Computed values

Task: estimate the PET-OMat-S (machine-learned potential) result for Al5P3BiSb (space group R3m).
Answer: elastic constant C44 29.53 GPa, Poisson's ratio (Hill average) 0.276, longitudinal speed of sound in a polycrystal 5.202 km/s, transverse speed of sound in a polycrystal 2.893 km/s and elastic Debye temperature 329.2 K

Task: estimate the DFT-PBEsol result for rhombohedral As3In5PSb (space group R3m, rhombohedral).
Answer: elastic constant C44 22.22 GPa, Poisson's ratio (Hill average) 0.302, Vickers hardness (empirical estimate) 3.702 GPa, longitudinal speed of sound in a polycrystal 3.976 km/s, transverse speed of sound in a polycrystal 2.116 km/s and elastic Debye temperature 229.5 K

Q: What does PET-OMat-S (machine-learned potential) give for hexagonal Ca-Ni-Al compound CaNi3Al2 (space group P6/mmm, hexagonal)?
A: The elastic constant C44 is 66.91 GPa, the Poisson's ratio (Hill average) is 0.252, the longitudinal speed of sound in a polycrystal is 6.200 km/s, the transverse speed of sound in a polycrystal is 3.572 km/s and the elastic Debye temperature is 477.3 K.

Task: estimate the PET-OMat-S (machine-learned potential) result for tetragonal Nb-Zn compound Nb2Zn (space group I4/mcm, tetragonal).
Answer: elastic constant C44 87.99 GPa, Poisson's ratio (Hill average) 0.311, longitudinal speed of sound in a polycrystal 5.441 km/s, transverse speed of sound in a polycrystal 2.851 km/s and elastic Debye temperature 368.3 K

Q: What does PET-MAD-S 1.6 (machine-learned potential) give for In2GaAlSb4 (space group I-4)?
A: The elastic constant C44 is 31.61 GPa, the Poisson's ratio (Hill average) is 0.276, the Vickers hardness (empirical estimate) is 3.600 GPa, the longitudinal speed of sound in a polycrystal is 3.820 km/s, the transverse speed of sound in a polycrystal is 2.124 km/s and the elastic Debye temperature is 222.0 K.

Q: What does DFT-PBEsol give for AgIn3P2Se2 (space group P-4m2)?
A: The elastic constant C44 is 26.24 GPa, the Poisson's ratio (Hill average) is 0.343, the longitudinal speed of sound in a polycrystal is 4.068 km/s, the transverse speed of sound in a polycrystal is 1.989 km/s and the elastic Debye temperature is 223.6 K.

Task: estimate the PET-MAD-S 1.6 (machine-learned potential) result for tetragonal AgIn2PS2 (space group I-4m2, tetragonal).
Answer: elastic constant C44 20.80 GPa, Poisson's ratio (Hill average) 0.363, longitudinal speed of sound in a polycrystal 4.096 km/s, transverse speed of sound in a polycrystal 1.899 km/s and elastic Debye temperature 217.8 K

Task: estimate the PET-OMAD-S (machine-learned potential) result for MoNi2Al (space group P4/mmm).
Answer: elastic constant C44 144.6 GPa, Poisson's ratio (Hill average) 0.310, longitudinal speed of sound in a polycrystal 6.277 km/s, transverse speed of sound in a polycrystal 3.296 km/s and elastic Debye temperature 477.0 K

Q: What does DFT-PBEsol give for cubic Sc-Ir-Sn compound ScIrSn (space group F-43m, cubic)?
A: The elastic constant C44 is 33.24 GPa, the Poisson's ratio (Hill average) is 0.364, the longitudinal speed of sound in a polycrystal is 4.360 km/s, the transverse speed of sound in a polycrystal is 2.015 km/s and the elastic Debye temperature is 245.4 K.

Q: What does PET-OMAD-S (machine-learned potential) give for MgRu2Al3 (space group P4/mmm)?
A: The elastic constant C44 is 102.2 GPa, the Poisson's ratio (Hill average) is 0.232, the longitudinal speed of sound in a polycrystal is 6.459 km/s, the transverse speed of sound in a polycrystal is 3.813 km/s and the elastic Debye temperature is 514.5 K.

Task: estimate the Stillinger-Weber (force field) result for rhombohedral Cd4HgSTe4 (space group R3m, rhombohedral).
Answer: elastic constant C44 19.04 GPa, Poisson's ratio (Hill average) 0.301, longitudinal speed of sound in a polycrystal 3.452 km/s, transverse speed of sound in a polycrystal 1.842 km/s and elastic Debye temperature 193.1 K

Task: estimate the PET-OMAD-S (machine-learned potential) result for tetragonal Mg-Rh-Pd compound Mg4RhPd (space group P4/mmm, tetragonal).
Answer: elastic constant C44 57.07 GPa, Poisson's ratio (Hill average) 0.262, longitudinal speed of sound in a polycrystal 4.843 km/s, transverse speed of sound in a polycrystal 2.749 km/s and elastic Debye temperature 353.1 K

Q: What does MACE-MPA-0 (machine-learned potential) give for trigonal Zr3Hf2NbN6 (zirconium hafnium niobium nitride) (space group P3m1, trigonal)?
A: The elastic constant C44 is 150.8 GPa, the Poisson's ratio (Hill average) is 0.302, the longitudinal speed of sound in a polycrystal is 6.740 km/s, the transverse speed of sound in a polycrystal is 3.588 km/s and the elastic Debye temperature is 523.7 K.

Q: What does SevenNet-l3i5 (machine-learned potential) give for BaRh2Sb2 (space group I4/mmm) (remark: doubtful: it relaxed to a cell whose proportions differ from the given one's by over 8%)?
A: The elastic constant C44 is 12.25 GPa, the Poisson's ratio (Hill average) is 0.396, the longitudinal speed of sound in a polycrystal is 3.137 km/s, the transverse speed of sound in a polycrystal is 1.301 km/s and the elastic Debye temperature is 150.1 K.

Q: What does PET-OMat-S (machine-learned potential) give for Pt4Ag3 (space group I4/mmm)?
A: The elastic constant C44 is 56.33 GPa, the Poisson's ratio (Hill average) is 0.356, the longitudinal speed of sound in a polycrystal is 3.753 km/s, the transverse speed of sound in a polycrystal is 1.774 km/s and the elastic Debye temperature is 234.1 K.

Task: estimate the PET-OMAD-S (machine-learned potential) result for EuGe2-type barium disilicide (at p = 1 GPa).
Answer: elastic constant C44 52.52 GPa, Poisson's ratio (Hill average) 0.241, longitudinal speed of sound in a polycrystal 4.815 km/s, transverse speed of sound in a polycrystal 2.811 km/s and elastic Debye temperature 321.3 K
In the lab, BaSi2 (Pnma) at ambient pressure shows a longitudinal speed of sound of 4.1 km/s (measured sound velocity) and a Debye temperature of 260 K.